We ran DFT-PBE on CsCl-type iron monoaluminide (+1.6% isotropic strain within the (001) plane) and found that its density is 5.707 g/cc, its average nearest-neighbor distance is 2.502 angstrom, its min. Al–1NN distance is 2.502 angstrom, its first-shell Al bond distance (max.) is 2.502 angstrom and its strain perpendicular to the (001) plane is -1.645 %. Experimentally, unstrained FeAl (Pm-3m) has a density of 5.56 g/cm³.
When GaAl2Sb2As (P3m1) (+3% biaxial strain in the (10-10) plane) is calculated with PET-OMAD-S (machine-learned potential), the lowest zone-center optical phonon frequency (negative if imaginary) is 45.19 cm^-1.
We ran PBE+U on Ca$_{6}$Cr$_{5}$O$_{15}$ (calcium chromium oxide) (#1) and found that its magnetic moment per atom is 0.08 μB per atom.
We ran DFT-PBE on TiNbN2 (P4/mmm) (-2% uniaxial strain along [100]) and found that its mean atomic volume is 10.2 Å^3/atom.
When beta-dimolybdenum nitride is calculated with DFT (LDA), the mean atomic volume is 11.6 Å^3/atom. Experimentally, it has a volume of 11.76 Å³/atom (diffraction).
When CdMn5Se6 (C2/m) is calculated with MACE-MPA-0 (machine-learned potential) (remark: not the ground state; without LO-TO splitting), the highest-frequency Γ mode without LO–TO splitting is 180 cm^-1.
When TaNbCo3Cu3 (P-6m2) (+2.4% biaxial strain in the (11-20) plane, other dimensions held) is calculated with DFT-r2SCAN, the average nearest-neighbor distance is 2.539 angstrom, the min. Co–1NN distance is 2.519 angstrom and the first-shell Co bond distance (max.) is 2.743 angstrom.
We ran SevenNet-0 (machine-learned potential) on cesium lead fluoride (#38) and found that its ΔE relative to Pm$\bar{3}$m is -6.12 meV atom⁻¹.
When Hf$_{2}$ZrNbO$_{8}$ (hafnium zirconium niobium oxide) (#25) (uniaxially strained by +2% along [100]) is calculated with DFT-PBEsol, the a is 3.627 angstrom, the unit-cell parameter b is 3.517 angstrom, the length of lattice vector c is 10.18 angstrom, the density is 8.560 g/cc, the average nearest-neighbor distance is 2.057 angstrom and the min. Zr–1NN distance is 2.063 angstrom.
We ran SCAN on TaVC (tantalum vanadium carbide) (#164) and found that its mean atomic volume is 12.2 Å^3/atom.
We ran DFT-HSE06 on zirconium diselenide (#164) (uniaxially strained by -2% along [1$\bar{1}$00]) (remark: doubtful: the step to a band edge, which was taken from another method's bands, may not hold here) and found that its calculated energy gap is 0.52 eV. In the lab, unstrained ZrSe2 (P-3m1) shows an optical gap of 1.2 eV (nominal composition, actually Se-deficient, optical measurements).
We ran PW91 on K$_{2}$NaMoF$_{6}$ (potassium sodium molybdenum fluoride) (#225) and found that its magnetic moment per atom is 0.30 μB per atom.
When the Co-Cu compound CoCu (#65) (external pressure of 6 GPa) is calculated with EAM (force field), the mean atomic volume is 11.2 Å^3/atom.
We ran PBEsol+D3 on MgZnCl$_{4}$ (magnesium zinc chloride) (#10) and found that its E$_{form}$ is -1.65 eV per atom.
We ran DFT-HSE06 on Pb2ZrTiO6 (R3m) and found that its calculated energy gap is 4.18 eV.
We ran PBE0@PBE on YLuAl2O6 (I-42m) (at 10 GPa) and found that its calculated energy gap is 6.37 eV.